First-principles data

When rhombohedral Fe3 Rh1 (space group R-3m, #166) is calculated with LDA, the atomic volume is 11.6 Å³/atom.
We ran PBEsol on rhombohedral zinc silicon nitride (space group R3m, #160) (-2.25% strain applied along the [11-20] axis) and found that its atomic volume is 10.3 Å³/atom.
When monoclinic Al3 Ga1 O6 (space group Cm, #8) ((010) biaxial strain, ε = -1.5%) is calculated with PET-MAD-S 1.6 (machine-learned potential), the atomic volume is 9.5 Å³/atom.
When HfGeO4 (space group P-4m2) is calculated with PBE, the atomic volume is 10.9 Å³/atom. In experiments on HfGeO4 (I41/a), the volume is 10.34 Å³/atom (diffraction).
We ran PBE on L12 Pd3Sn (-0.5% strain applied along the [111] axis) and found that its atomic volume is 16.8 Å³/atom. In experiments on unstrained Pd3Sn (Pm-3m), the volume is 15.71 Å³/atom (diffraction).
We ran AM05 on orthorhombic Co1 Mn1 Pd2 (space group Pmmm, #47) (-0.5% strain applied along the [001] axis) and found that its atomic volume is 13.3 Å³/atom.
When hexagonal Ga1 In1 S2 (space group P-6m2, #187) is calculated with PBE+D3, the atomic volume is 24.5 Å³/atom.
We ran PET-OMAD-S (machine-learned potential) on monoclinic Cl16 Ga4 Hg11 P4 (space group C2/m, #12) (-1% strain applied along the [001] axis) and found that its atomic volume is 29.5 Å³/atom. Experimentally, unstrained Cl16 Ga4 Hg11 P4 (C2/m) has a volume of 29.07 Å³/atom (293 K, diffraction).
We ran PET-OMat-S (machine-learned potential) on HfCoPtSi2 (space group Cmme) and found that its atomic volume is 14.6 Å³/atom.
We ran PBEsol on Na2CaSnO4 (space group C2/m) (+1.6% biaxial strain in the (010) plane) and found that its atomic volume is 13.1 Å³/atom.
We ran PET-OMat-S (machine-learned potential) on monoclinic Co2 Pd1 Pt1 Si4 (space group Pm, #6) and found that its atomic volume is 13.4 Å³/atom.
We ran PBEsol+D3(BJ) on orthorhombic Al1 As3 Ga2 (space group Imm2, #44) ((001) biaxial strain, ε = +1%) and found that its atomic volume is 22.6 Å³/atom.
We ran PET-OMAD-S (machine-learned potential) on TaVN2 (space group P3m1) and found that its atomic volume is 11.6 Å³/atom.
When A15 vanadium-gallium (+0.75% strain applied along the [001] axis) is calculated with PET-OMat-S (machine-learned potential), the atomic volume is 13.7 Å³/atom.
When rhombohedral B1 In1 P2 (space group R3m, #160) ((0001) biaxial strain, ε = -2%) is calculated with PET-MAD-S 1.6 (machine-learned potential), the atomic volume is 17.6 Å³/atom.
When Lu2O3 (space group Ia-3) is calculated with r²SCAN+D3(BJ), the atomic volume is 13.8 Å³/atom. When it is measured, the volume is 14.04 Å³/atom (diffraction).